r2SCAN+rVV10 run on orthorhombic Cr2OSeBr2 (space group Pmmn, No. 59), at p = 1 GPa finished: highest spin moment of any atom = 2.876 μB
LDA (VWN) run on tetragonal Ti3Cu4 (space group I4/mmm, No. 139) (remark: doubtful: the smearing may have much effect on the result) finished: highest spin moment of any atom = 0.000 μB; vs expt.: ordered moment = 0.17 μB (single crystal, for Ti, 5 K, single-crystal neutron diffraction)
DD-RSH-CAM run on triclinic C6H6Cl6FeO9Ru2 (space group P-1, No. 2), at p = 1.5 GPa finished: highest spin moment of any atom = 3.659 μB
BEEF-vdW run on monoclinic MnRhCl6 (space group C2, No. 5), FM configuration finished: highest spin moment of any atom = 3.789 μB